First-principles data

## Mn3Ni8Al5 (Pm-3m, no. 221)
DFT (r2SCAN) results
magnetic moment per atom: 0.88 μB per atom

## Co4Pd12S7 (I-43m, no. 217), (111) face
DFT (r2SCAN) results
surface energy σ: 1.00 J/m^2

## SrTe (Cmcm, no. 63)
hybrid DFT (HSE06) results
theoretical E_gap: 2.07 eV
measured: SrTe (Fm-3m): smallest direct gap = 3.6 eV (optical spectroscopy)

## FeCo2B (Pnma, no. 62)
DFT (r2SCAN) results
B0: 233 GPa

## orthorhombic CaMoO3
constrained RPA (on r2SCAN's bands without spin) results
intra-atomic exchange parameter J_cRPA for the frontier d states: 0.30 eV
ratio of the intersite electron-transfer energy cost to the hopping-induced orbital broadening: 0.81
cRPA U/W ratio of the frontier d bands: 0.96
cRPA Hubbard U for the frontier d bands: 3.1 eV

## NiSe4 (I4/mmm, no. 139)
r2SCAN+rVV10 results
volume: 23.9 Å³ per atom

## BiAlO3 (Cm, no. 8)
optB86b-vdW results
E_f: -2.26 eV per atom

## Ti3FeN (Pm-3m, no. 221)
DFT (PBEsol) results
density: 5.43 g cm⁻³
decomposition energy (negative if stable): 245 meV atom⁻¹
electronic DOS g(EF): 0.58 per eV per atom

## V2MoO8 (Pmmn, no. 59)
r2SCAN+rVV10 results
theoretical E_gap: 1.29 eV

## MnP-type IrSi
the RPA on formation and cohesion (on r2SCAN's orbitals) results
ACFDT-RPA formation energy: -0.64 eV per atom
RPA cohesive energy: 6.50 eV per atom
measured: formation enthalpy = -129 kJ/mol, or -0.667 eV per atom

## Ti6AlSb (Pm-3)
DFT (PBEsol) results
elastic shear modulus: 45.5 GPa
modulus of elasticity: 122 GPa

## Ni4AlGeO8 (R3m, no. 160)
r2SCAN+U results
magnetic moment per atom: 0.21 μB per atom

## ZnF2 (Pbcn, no. 60), (120) face
r2SCAN+rVV10 results
surface energy σ: 0.83 J/m^2

## Nb2Fe3Ge (P63/mmc, no. 194)
r2SCAN+rVV10 results
B0: 180 GPa

## FeNbTe2 (P3m1, no. 156)
DFT (r2SCAN) results
E_f: -0.32 eV per atom

## Ag2MgHfO4 (Pbcn, no. 60)
DFT (r2SCAN) results
E_f: -2.23 eV per atom

## CeSiC2 (I-42d, no. 122)
hybrid DFT (HSE06) results
theoretical direct band gap: 0.61 eV
density: 6.14 g cm⁻³
decomposition energy (negative if stable): 517 meV atom⁻¹

## Gd2Mo3O12 (Pba2), (001) surface
DFT (r2SCAN) results
surface energy σ: 0.57 J/m^2

## SbO2 (Pna21, no. 33)
the RPA on two polymorphs results
random-phase approximation (RPA) correction to the energy with respect to the initial structure: 0.0 meV atom⁻¹
energy above the starting polymorph (RPA): 0.0 meV atom⁻¹

## BaV2O2F8 (P-1)
hybrid DFT (HSE06) results
volume: 21.1 Å³ per atom

## zinc-blende GeSi (F-43m)
r2SCAN+rVV10 results
E_f: 0.01 eV per atom

## Co2Fe6VO8(PO4)3 (P1, no. 1)
r2SCAN+U results
magnetic moment per atom: 0.00 μB per atom

## CsLiFeCrV2O9 (P21/m, no. 11)
DFT (r2SCAN) results
elastic shear modulus: 19 GPa
modulus of elasticity: 50 GPa

## TbMo2Fe10 (Immm, no. 71)
DFT (r2SCAN) results
remark: 4f moments left out
magnetic moment per atom: 1.78 μB per atom
measured: TbMo2Fe10 (ThMn12 type, I4/mmm): saturation moment per atom = 0.377 μB (4.2 K)

## CsFeSe2 (C2/c, no. 15)
r2SCAN+rVV10 results
E_f: -0.92 eV per atom

## MoNi (P4/nmm, no. 129), (101) face, spin polarization neglected
DFT (r2SCAN) results
work function Φ: 4.49 eV

## Zn3MoO6 (C2, no. 5)
DFT (r2SCAN) results
density: 5.59 g cm⁻³
decomposition energy (negative if stable): 83 meV atom⁻¹
crystal binding energy relative to isolated atoms: 4.47 eV per atom

## Sc2MgGeP4 (Pm)
r2SCAN+rVV10 results
volume: 20.1 Å³ per atom

## Ni4CoGeO8 (F-43m, no. 216), start: r²SCAN+U
spin-polarised G₀W₀@r2SCAN+U (with r2SCAN+U's spin-orbit coupling added) results
separation between the conduction band edge and the lowest unoccupied d state (G0W0+SOC, r2SCAN+U starting point): 0.00 eV

## rhombohedral FeF3 (R-3c, no. 167)
r2SCAN+U results
density: 3.66 g cm⁻³
measured: density = 3.52 g/cm³ (293 K)

## tetragonal Heusler Rh2CoSb
DFT (r2SCAN) results
maximum local moment m_max: 1.98 Bohr magnetons
spontaneous magnetization: 0.44 T
absolute DOS spin polarization at EF: 5 %
E(lowest non-FM order) − E(FM): 110 meV per magnetic atom
measured: ordered moment = 2.24 μB (tetragonal D022 Heusler, single crystal, for Co, 10 K, single-crystal neutron diffraction), saturation moment per atom = 0.65 μB (tetragonal D0_22 Heusler, single crystal, 2 K, magnetometry)

## Cr2NbN2 (P-3, no. 147), double counting: fixed, bands: r2scan, kelvin: 600
r2SCAN+DMFT at 600 K with a fixed double counting, paramagnetic results
paramagnetic DMFT band gap: 0.0 eV
largest persistent on-site moment along one axis in the paramagnetic DMFT solution: 0.69 Bohr magnetons
largest DMFT instantaneous local moment m_inst along the spin quantisation axis: 2.11 Bohr magnetons